Simulation summary

Formula & Symmetry & System & experiment & Method & Remark & Result \\
\hline
HfNi2Te3 & C2/m, monoclinic & (001) facet, 21.3 Å film & - & OFR2 & - & density of states within about 0.2 eV of the Fermi level 0.867 states/eV per atom \\
BaRuO4F & C2/m, monoclinic & - & - & r2SCAN meta-GGA & - & largest spin moment on one atom 0.548 μB \\
PtGaSi & P4/nmm, tetragonal & - & - & r2SCAN+rVV10 & - & density of states within about 0.2 eV of the Fermi level 0.351 states/eV per atom \\
Au3Ga2Al & - & slab cut parallel to the (001) plane, about 10 Å thick ({001} on the underlying tetragonal axes), with Cu for the outermost Au & - & r2SCAN meta-GGA & - & work function 3.96 eV \\
InGa5AlP7 & Imm2, orthorhombic & Cd-for-Ga substitution (site 3 of 5), 1 in 10 & - & r2SCAN meta-GGA & - & lattice constant a 3.902 Å; lattice constant b 3.907 Å; lattice constant c 39.21 Å; mean distance from the doped site to its 4 nearest neighbours 2.518 Å; change in volume per atom 1.501 % \\
chalcopyrite AgAlS2 & - & - & volume 20.80 Å³/atom (diffraction) & optB86b-vdW & - & volume 21.1 Å³ per atom \\
Hf4TiS4Se6 & P3m1, trigonal & neutral Hf vacancy (site 4 of 4), 45-atom cell, from the pure elements & - & DFT-LDA & doubtful: it includes the strain energy of another functional's geometry & formation energy 7.22 eV \\
WIrRhAl & I4/mmm, tetragonal & - & - & r2SCAN meta-GGA & - & formation energy -0.66 eV per atom \\
Mo5Ir4Rh & P4/mmm, tetragonal & - & - & HSE06 hybrid DFT & - & density of states within about 0.2 eV of the Fermi level 0.378 states/eV per atom \\
BaCaLa2Rh & P2/m, monoclinic & Cd-for-Ca substitution, 1 in 6 & - & BEEF-vdW & doubtful: it includes the strain energy of another functional's geometry & substitution energy -0.14 eV \\
BaTeI & Immm, orthorhombic & (010) facet, 6.5 Å film & - & DFT (PBEsol) & - & surface energy 0.12 J/m² \\
Rh3Pt & P4/mmm, tetragonal & - & - & PET-OMat-S (machine-learned potential) & - & formation energy -0.02 eV per atom \\
Ti2TaSb & P42/mmc, tetragonal & neutral Ta on the Sb site, 32-atom cell & - & HSE06 hybrid DFT & - & density of states within about 0.4 eV of the Fermi level 0.908 states/eV per atom \\
Rh5Pt2 & I4/mmm, tetragonal & neutral Rh vacancy (site 3 of 3), 35-atom cell, Rh-rich & - & SOGGA & doubtful: it includes the strain energy of another functional's geometry & formation energy 2.52 eV \\
Zr3S2Te2Se2 & P1, triclinic & - & - & DFT-LDA & - & density of states within about 0.4 eV of the Fermi level 0.173 states/eV per atom \\
FeCu2Co2Pt4 & Cm, monoclinic & - & - & EAM (force field) & - & shear modulus (Hill average) 53.08 GPa; Young's modulus (Hill average) 146.4 GPa; highest zone-centre vibration of the computed cell 243.8 cm⁻¹; energy of mixing from Fe3Co2Pt4 and Cu3Co2Pt4 in the C2/m structure 3.970 meV/atom; Poisson's ratio (Hill average) 0.379; longitudinal speed of sound in a polycrystal 4.150 km/s \\
Pd2ZnIn2 & P4/mbm, tetragonal & - & - & r2SCAN meta-GGA & - & density of states within about 0.2 eV of the Fermi level 0.236 states/eV per atom \\
TiSn3S6Se2 & P3m1, trigonal & neutral Sn vacancy (site 3 of 3), 36-atom cell, from the pure elements & - & r2SCAN+D3(BJ) & - & formation energy 4.82 eV \\
Nb2Mo2WAl & Cm, monoclinic & - & - & r2SCAN-L & doubtful: it includes the strain energy of another functional's geometry & energy of mixing from Mo4WAl and Nb4WAl in the C2/m structure -4.513 meV/atom \\
SrCa3Ru2Ga2 & Cm & - & - & r2SCAN meta-GGA & - & density 3.833 g/cm³; mean distance to the nearest neighbour 2.780 Å; lattice constant a 14.65 Å; lattice constant b 8.467 Å; lattice constant c 9.056 Å; β of the conventional cell 122.1 ° \\
Hf2TiIrO8 & Cmm2, orthorhombic & (100) facet, 10.0 Å film & - & HISS & - & computed band gap 0.00 eV \\
SnO & Pmn21, orthorhombic & - & SnO (P4/nmm): volume 17.46 Å³/atom (diffraction) & r2SCAN+rVV10 & - & volume 18.9 Å³ per atom \\
BaInGa2Ge & C2, monoclinic & (100) facet, 9.7 Å film & - & r2SCAN meta-GGA & - & work function 3.61 eV \\
CdZn5S5Se & Cm, monoclinic & Cl-for-S substitution (site 1 of 5), 1 in 15 & - & r2SCAN meta-GGA & - & substitution energy 1.15 eV \\
Ir3CoSi2 & Pmc21, orthorhombic & - & - & DFT (PBEsol) & - & volume 12.7 Å³ per atom \\
FeRuRh8Ni2 & Cm, monoclinic & - & - & r2SCAN meta-GGA & - & density of states within about 0.4 eV of the Fermi level 1.205 states/eV per atom; spin polarisation near the Fermi level -0.46 %; largest spin moment on one atom 3.330 μB; energy of mixing from RuRh4Ni and FeRh4Ni in the Amm2 structure -5.739 meV/atom \\
Sc3Cu2Zn3 & P-62m, hexagonal & - & - & DFT (PBEsol) & - & density of states within about 0.4 eV of the Fermi level 0.797 states/eV per atom \\
Cu3PS4 & I-42m, tetragonal & As-for-P substitution, 1 in 4 & - & MVS & - & computed widest gap near the Fermi level 0.819 eV; computed gap between filled and empty levels 0.819 eV \\
Sc2ZrPd3 & P4/mmm, tetragonal & neutral Zr vacancy, 24-atom cell & - & r2SCAN meta-GGA & - & density of states within about 0.4 eV of the Fermi level 0.719 states/eV per atom \\
SbH4Br & P4/nmm, tetragonal & - & - & PET-OMAD-S+D3(BJ) (machine-learned potential) & - & formation energy 0.02 eV per atom \\
TiV2 & I4/mmm & - & - & r2SCAN meta-GGA & - & lattice constant a 3.073 Å; lattice constant c 9.278 Å; density 5.677 g/cm³; mean distance to the nearest neighbour 2.581 Å; shortest distance between two atoms 2.489 Å \\
KCrO2 & P63/mmc, hexagonal & - & - & DFT (PBEsol) & not the ground state & lattice constant a 3.050 Å; lattice constant c 11.70 Å \\